Computed values

With r²SCAN, we obtain for Rb2Pt3S4 (Fmmm) a volume of 25.4 Å³ per atom. Experimentally, it has a volume of 25.59 Å³/atom (diffraction).

With r²SCAN+rVV10, we obtain for Mg2O3H3Cl (Pm, no. 6) a volume of 9.8 Å³ per atom.

With r²SCAN, we obtain for TcBe2N3 (P63/mmc, no. 194) a volume of 8.2 Å³ per atom.

Calculations on Li4Be3Ge2O9 (P63cm) with r²SCANh yield a volume of 7.8 Å³ per atom.

Calculations on Rh2BaSb2 (P4/nmm, no. 129) with r²SCAN+rVV10 yield a volume of 22.9 Å³ per atom.

Calculations on Bi2K (P63/mmc, no. 194) with PBE yield a volume of 37.0 Å³ per atom.

Calculations on MoFeSm2O6 (P21/c, no. 14) with r²SCAN+U yield a volume of 12.3 Å³ per atom.

With r²SCAN, we obtain for LiTiCu2 (P4/nmm) a volume of 13.7 Å³ per atom.

With r²SCAN+rVV10, we obtain for ordered BSe0.5S0.5 (R-3m, no. 166) a volume of 15.0 Å³ per atom.

Calculations on Cu3AsSe4 (I-42m) with HSE06 yield a volume of 21.6 Å³ per atom.

Calculations on CsLu3O5 (Pmmm) with r²SCAN yield a volume of 16.8 Å³ per atom.

With PBE, we obtain for V3S (I-42m) a volume of 12.7 Å³ per atom. In experiments on it, the volume is 12.86 Å³/atom (diffraction).